{"compound": "Ge₂SnSe₂Te₂", "space_group": "C2/m, #12", "system": "fixed Ge₂PtSe₂Te₂ cell", "method": "TASK", "density of states N(E) averaged over approximately EF ± 0.2 eV [states/eV per atom]": 0.271}
{"compound": "TiMn2S6", "space_group": "C2/m", "system": "at 2 GPa", "method": "rev-vdW-DF2", "density of states N(E) averaged over approximately EF ± 0.2 eV [states/eV per atom]": 0.375, "spin polarization around the Fermi energy [%]": -21.29, "largest single-site spin moment (m_max) [Bohr magnetons]": 2.564}
{"compound": "ordered YP₀.₂As₀.₈", "space_group": "Immm, #71", "method": "OFR2", "density of states N(E) averaged over approximately EF ± 0.2 eV [states/eV per atom]": 0.090}
{"compound": "Ti₃VCo₄", "space_group": "P4/mmm, #123", "method": "r²SCAN", "density of states N(E) averaged over approximately EF ± 0.2 eV [states/eV per atom]": 0.573, "spin polarization around the Fermi energy [%]": 65.16, "largest single-site spin moment (m_max) [Bohr magnetons]": 1.386}
{"compound": "fcc Fe", "space_group": "Fm-3m", "method": "AM05", "density of states N(E) averaged over approximately EF ± 0.2 eV [states/eV per atom]": 1.708, "⟨vF⟩ [10⁵ m/s]": 2.432, "spin polarization around the Fermi energy [%]": -19.97, "largest single-site spin moment (m_max) [Bohr magnetons]": 2.392, "observed": "ordered moment 0.7 μB (fcc, for Fe, metastable fcc phase)"}
{"compound": "PdPtIn₃", "space_group": "P2/m, #10", "method": "r²SCAN", "density of states N(E) averaged over approximately EF ± 0.2 eV [states/eV per atom]": 0.242}
{"compound": "W2Ru", "space_group": "P-3m1", "method": "GGA-PBEsol", "density of states N(E) averaged over approximately EF ± 0.2 eV [states/eV per atom]": 1.051, "Hill-averaged shear modulus GH [GPa]": 78.40, "Hill Young's modulus EH [GPa]": 217.1, "C11 [GPa]": 463.2, "C12 [GPa]": 290.9, "C13 [GPa]": 203.5}
{"compound": "SrHg₅P₄", "space_group": "P-3m1, #164", "method": "SOGGA", "density of states N(E) averaged over approximately EF ± 0.2 eV [states/eV per atom]": 0.241}
{"compound": "Cr₂PdTe₆", "space_group": "P-31m, #162", "system": "uniaxially strained by +0.5% along [11-20]", "method": "OFR2", "density of states N(E) averaged over approximately EF ± 0.2 eV [states/eV per atom]": 0.414, "spin polarization around the Fermi energy [%]": 29.58, "largest single-site spin moment (m_max) [Bohr magnetons]": 2.874}
{"compound": "Ru₆CoNi₃", "space_group": "P4mm, #99", "system": "fixed Fe₆CoNi₃ cell", "method": "r²SCAN", "density of states N(E) averaged over approximately EF ± 0.2 eV [states/eV per atom]": 0.982, "spin polarization around the Fermi energy [%]": -6.75, "largest single-site spin moment (m_max) [Bohr magnetons]": 1.026}
{"compound": "ordered Sn₀.₅Si₀.₅C", "space_group": "Pmm2, #25", "method": "MS2", "density of states N(E) averaged over approximately EF ± 0.2 eV [states/eV per atom]": 0.302, "⟨vF⟩ [10⁵ m/s]": 6.775}
{"compound": "Rh₃Cu₂", "space_group": "R-3m, #166", "method": "GGA-PBEsol", "density of states N(E) averaged over approximately EF ± 0.2 eV [states/eV per atom]": 1.045}
{"compound": "PtNi₃Ge₄", "space_group": "Pm, #6", "system": "uniaxially strained by +1.5% along [010]", "method": "r²SCAN", "density of states N(E) averaged over approximately EF ± 0.2 eV [states/eV per atom]": 0.317, "E_strain [meV/atom]": 1.199, "applied uniaxial stress (σ > 0 for tension) [GPa]": 1.833}
{"compound": "SrMgZnSb₂", "space_group": "Cmc2₁, #36", "method": "GGA-PBEsol", "density of states N(E) averaged over approximately EF ± 0.2 eV [states/eV per atom]": 0.058}
{"compound": "NpSb", "space_group": "P4/mmm, #123", "method": "rVV10", "density of states N(E) averaged over approximately EF ± 0.2 eV [states/eV per atom]": 2.817, "⟨vF⟩ [10⁵ m/s]": 1.266, "spin polarization around the Fermi energy [%]": 87.94, "largest single-site spin moment (m_max) [Bohr magnetons]": 4.051, "observed": "NpSb (Fm-3m): ordered moment 2.5 μB (polycrystal, for Np)"}
{"compound": "ZrNb₂MoB₄", "space_group": "R-3m, #166", "method": "GGA-PBEsol", "density of states N(E) averaged over approximately EF ± 0.2 eV [states/eV per atom]": 0.271}
{"compound": "Mn₂Fe₃In₄", "space_group": "P-3m1, #164", "system": "at 12 GPa", "method": "HSE", "density of states N(E) averaged over approximately EF ± 0.2 eV [states/eV per atom]": 0.251, "spin polarization around the Fermi energy [%]": -31.18, "largest single-site spin moment (m_max) [Bohr magnetons]": 3.929}
{"compound": "Ru4CuAl5", "space_group": "P4/mmm", "system": "+3% uniaxial strain along [100]", "method": "AM05", "density of states N(E) averaged over approximately EF ± 0.2 eV [states/eV per atom]": 0.598}
{"compound": "ScZr4In", "space_group": "Cmmm", "method": "GGA-PBEsol", "density of states N(E) averaged over approximately EF ± 0.2 eV [states/eV per atom]": 1.182, "Hill-averaged shear modulus GH [GPa]": 32.47, "Hill Young's modulus EH [GPa]": 86.74, "ν_VRH": 0.336, "longitudinal sound velocity vl (polycrystalline) [km/s]": 4.460, "aggregate shear-wave velocity VS [km/s]": 2.219}
{"compound": "PtS₂F₂", "space_group": "C2/m, #12", "system": "at 1.5 GPa", "method": "HSE", "density of states N(E) averaged over approximately EF ± 0.2 eV [states/eV per atom]": 0.232}
{"compound": "NbRh₂Al₅", "space_group": "Cm, #8", "method": "r²SCAN", "density of states N(E) averaged over approximately EF ± 0.2 eV [states/eV per atom]": 0.303}
{"compound": "Ta2Co7", "space_group": "C2/m", "method": "r²SCAN+rVV10", "density of states N(E) averaged over approximately EF ± 0.2 eV [states/eV per atom]": 0.954, "spin polarization around the Fermi energy [%]": -42.65, "largest single-site spin moment (m_max) [Bohr magnetons]": 1.726}
{"compound": "Rh₇Ag", "space_group": "Fm-3m, #225", "system": "biaxially strained by +2.4% in the (001) plane, cell otherwise fixed", "method": "r²SCAN", "density of states N(E) averaged over approximately EF ± 0.2 eV [states/eV per atom]": 1.562, "E_strain [meV/atom]": 26.20, "mean biaxial stress (tension positive) [GPa]": 11.52}
{"compound": "CrPd₃Au", "space_group": "C2/c, #15", "system": "ISPIN = 1", "method": "r²SCAN-L", "density of states N(E) averaged over approximately EF ± 0.2 eV [states/eV per atom]": 1.071}